- Sn4Se5S3 (Cm, #8): DFT-r2SCAN formation energy referenced to the Fd-3m phases of SnS2 and SnSe2 4.935 meV atom⁻¹
- Fe3Ge (Fm-3m), -2.4% uniaxial strain along [111]: optB88-vdW near-Fermi-level density of states (DOS, window half-width ≈ 0.2 eV) 0.785 states/eV per atom, avg. Fermi velocity v_F 2.595 10⁵ m/s, spin polarization around the Fermi energy -22.10 %, maximum atom-resolved spin moment 2.517 μB, E_strain 7.086 meV atom⁻¹, uniaxial tensile stress (negative in compression) -8.395 GPa; vs observed: unstrained Fe3Ge (Pm-3m): ordered moment = 2.2 μB (for Fe, by magnetisation measurements)
- LiTaNb2O8 (Cm, #8): SevenNet-0 (machine-learned potential) Voigt–Reuss–Hill shear modulus 39.05 GPa, VRH Young's modulus 103.8 GPa, highest Γ-point phonon frequency of the simulation cell 913.4 cm^-1, formation energy referenced to the Cm phases of LiNb3O8 and LiTa3O8 8.224 meV atom⁻¹, ν_VRH 0.329, speed of sound (longitudinal, polycrystalline) 5.535 km/s
- Hf2CSb (P6_3/mmc, #194): HISS min. optical phonon freq. at Γ (imag. as negative) 62.27 cm^-1
- YK2BiSeS3 (Pm): M11 computed E_g 7.1 eV
- Hg2SnPbAs4 (I-42m, #121): DFT-HSE06 volume per atom 29 Å³ per atom
- CH2N4 (P1, #1): rVV10 volume per atom 10 Å³ per atom
- CaS2O6 (R3, #146): r2SCAN+D3(BJ) volume per atom 17 Å³ per atom